Computed values

Pb2HfSnO6 (R3m, No. 160) was studied in SevenNet-l3i5 (machine-learned potential), where its C44 equals 57.90 GPa.

Na2TiCl6 (Fm-3m) was studied in PET-MAD-S 1.6 (machine-learned potential) (remark: without LO-TO splitting), where its highest-frequency Γ mode without LO–TO splitting equals 344 cm^-1.

NiAl (R-3m, No. 166) (-0.8% axial strain in the [1-100] direction) was studied in GGA-PBEsol, where its density of states N(E) averaged over approximately E_F ± 0.2 eV equals 0.394 states/eV per atom, its Fermi velocity averaged over the Fermi surface equals 6.399 10⁵ m/s, its strain energy per atom equals 0.340 meV atom⁻¹ and its uniaxial normal stress (compression negative) equals -1.109 GPa.

AgCuAl (P3m1, No. 156) (at 3 gigapascals) was studied in GGA-PBEsol, where its volume equals 14 Å³ per atom.

Within GGA-PBE, ZrTiNbN3 (Imm2, No. 44) (-1.5% axial strain in the [100] direction) is found to have a volume of 11 Å³ per atom.

Sr2Zr2Sb3Cl3 (Amm2) was studied in PET-OMat-S (machine-learned potential), where its ΔH_f equals -1.2 eV/atom.

Within GGA-PBE, Hf3Nb3C4 (P3m1) is found to have a calculated band gap of 0.0 eV.

A 2D form of Tl3Ga3S2Se4 was studied in GGA-PBE, where its calculated E_g^dir equals 1.321 eV.

Within HSE06@PBE, Mo4SeTe7 (Pm, No. 6) (-0.8% (001) biaxial strain) is found to have a calculated E_g^dir of 1.242 eV.

Within GGA-PBEsol, zinc-blende SnGe is found to have a theoretical density of 5.575 g/cm^3, an average nearest-neighbor distance ⟨d_NN⟩ of 2.645 Å, a cell length a of 6.109 Å and a shortest interatomic distance involving Sn of 2.645 Å.

Within PBE+D3(BJ), MoReS4 (Cm, No. 8) (-0.5% (100) biaxial strain) is found to have a longest Mo–X distance (X = first-shell neighbor) of 2.441 Å and an out-of-plane strain normal to (100) of 0.361 %.

In experiments on Ni (Fm-3m), the ordered moment is 0.62 μB (for Ni, neutron scattering). Ni (Fm-3m) (spins alternating (001) planes) was studied in GGA-PBE, where its maximum local spin moment equals 0.000 μ_B.

RbAgAu6S4 (Cm, No. 8) was studied in GGA-PBE, where its electron effective mass equals 0.37 m_e.

In experiments on CsPbBrI2 (P21/m), the volume is 48.16 Å³/atom (295 K, diffraction). CsPbBrI2 perovskite (P4/mmm, No. 123) was studied in PET-MAD-S 1.6 (machine-learned potential), where its volume equals 48 Å³ per atom.

Within GGA-PBE, lonsdaleite Ge (+3% axial strain in the [11-20] direction) is found to have a lowest ω_opt(Γ) (< 0 if imaginary) of 52.23 cm^-1.

Within SevenNet-l3i5 (machine-learned potential), Mg3SeTe2 (P63mc, No. 186) (remark: without LO-TO splitting) is found to have a highest-frequency Γ mode without LO–TO splitting of 279 cm^-1.

Experiment gives unstrained HfRu (Pm-3m) a volume of 16.90 Å³/atom (diffraction). Within MACE-MPA-0 (machine-learned potential), CsCl-type HfRu (-1% (110) biaxial strain) is found to have a volume of 17 Å³ per atom.

Experiment gives SiC (4-layer polytype, P63mc) at ambient pressure an electronic permittivity of 6.78 (along c, fit to measured refractive indices). Within GGA-PBEsol, 4H-SiC (at 3 gigapascals) is found to have a lowest ω_opt(Γ) (< 0 if imaginary) of 188.4 cm^-1 and a one-third of the trace of the high-frequency dielectric tensor of 7.148.

Within GGA-PBEsol, HfTi2N3 (P-3m1, No. 164) is found to have a volume of 10 Å³ per atom.

In3SbS2Se4 (Cm, No. 8) (uniaxially strained by +1.5% along [100], zero transverse strain) was studied in LDA, where its calculated band gap equals 0.3 eV.

Mo2CrN3 (Cmc21, No. 36) (+1.2% (001) biaxial strain) was studied in r²SCAN, where its density of states N(E) averaged over approximately E_F ± 0.4 eV equals 0.628 states/eV per atom, its strain energy per atom equals 4.835 meV atom⁻¹ and its average in-plane stress (tensile positive) equals 6.664 GPa.

In the lab, VN (cubic, Fm-3m) shows a density of 6.08 g/cm³ (theoretical (X-ray) density). Within GGA-PBE, WC-type VN (P-6m2) is found to have a theoretical density of 6.254 g/cm^3, an average nearest-neighbor distance ⟨d_NN⟩ of 2.064 Å, a cell length a of 2.742 Å, a unit-cell parameter c of 2.648 Å and a shortest interatomic distance involving V of 2.064 Å.

HfZr3O8 (Pmm2) (+2% biaxial strain in the (001) plane) was studied in GGA-PBE, where its electron effective mass equals 0.80 m_e.

MgZnO2 (P-6m2, No. 187) (-1.5% (10-10) biaxial strain) was studied in rigid-ion Morse (force field), where its volume equals 11 Å³ per atom.

Within LDA, Na3ZrF8 (Cmcm, No. 63) (remark: doubtful: it includes the strain energy of another functional's geometry) is found to have a ΔH_f of -3.1 eV/atom.

Experimentally, MoP (P-6m2) has a volume of 14.35 Å³/atom (diffraction). Within GGA-PBE, MoP (P63/mmc, No. 194) (starting from the NiAs-type structure) is found to have a volume of 15 Å³ per atom.

GaPO4 (I-4) was studied in PBE+D3(BJ) (remark: doubtful), where its orientationally averaged effective hole mass (harmonic average) equals 4.129 m_e.

MgZnW2O8 (P2, No. 3) was studied in PET-OMAD-S (machine-learned potential), where its volume equals 11 Å³ per atom.

Within PBE0@PBE, LaYO3 (P-3m1, No. 164) (-3% (0001) biaxial strain) is found to have a calculated E_g^dir of 6.679 eV.

Within AM05, GeHf3O8 (R3m, No. 160) is found to have a volume of 27 Å³ per atom.

Within GGA-PBE, Ta3Zn (Pmm2) (remark: doubtful: it includes the strain energy of another functional's geometry) is found to have a ΔH_f of 0.2 eV/atom.

Within GGA-PBEsol, NbTaMo2Si4 (Pmmm, No. 47) is found to have a density of states N(E) averaged over approximately E_F ± 0.2 eV of 0.595 states/eV per atom.